r²SCAN gives Nb$_{8}$O$_{21}$Pb [No. 13] a compression modulus of 116 GPa.

HSE06, as a correction to r2SCAN+rVV10 predicts that the (0001) surface plane of AsBeIZn [No. 156] (remark: from the mean of two unlike faces) has a HSE06 ionization potential of 4.15 eV and a depth of the HSE06 conduction band minimum below the vacuum level of 2.80 eV.

r2SCAN+rVV10 predicts that Al2SnS4 [P4/n] has a total magnetic moment per atom of 0.00 μB per atom.

r²SCAN predicts that a dilute Cu impurity in C$_{3}$NbTa$_{2}$ [No. 71] has a ΔH$_{sol}$(Cu) of 2.49 eV, an enthalpy of dissolution per Cu atom at saturation of 2.49 eV, a ΔV$_{rel}$(Cu) of -0.8 Å^3 and a heat of solution at saturation minus that from the element of 0.00 eV.

r²SCAN predicts that B$_{6}$NpO$_{12}$ [No. 148] (remark: with most of the surface rearranged) has a mean specific surface energy of the Wulff polyhedron of 0.42 J m-2, an area fraction of the dominant facet family in the Wulff shape of 52 %, a Wulff shape flatness of 1.04, a crystal elongation from the Wulff construction of 1, a Wadell sphericity of the Wulff polyhedron of 0.90 and a formation energy at a particle size of 5 nm of -2.525 eV atom⁻¹.

HSE06 gives Mg3Ti2O7 [P-1] a calculated energy gap of 4.80 eV.

Measurements on CaZrO3 (Pnma) find a bulk modulus of 154 GPa (high-pressure diffraction). r²SCAN gives orthorhombic CaZrO3 [Pnma] a compression modulus of 163 GPa.

r²SCAN predicts that Au$_{5}$MgRa$_{3}$ [No. 59] has an atomic volume of 30.5 A^3/atom.

r²SCAN predicts that AlCo$_{3}$Nb$_{3}$SbSn [No. 8] has a total magnetic moment per atom of 0.00 μB per atom.

r²SCAN gives ordered Mg$_{0.25}$Hg$_{0.5}$Cd$_{0.25}$Ge$_{0.5}$Si$_{0.5}$P$_{2}$ [No. 81] a compression modulus of 78 GPa.

LAK gives P$_{16}$SiSr$_{8}$Zn$_{15}$ [No. 156] an atomic volume of 21.2 A^3/atom.

a fit to the RPA's screening (on r2SCAN's bands) predicts that DyTm3O6 [Ibca] has an inverse screening length μ of 1.37 Å⁻¹.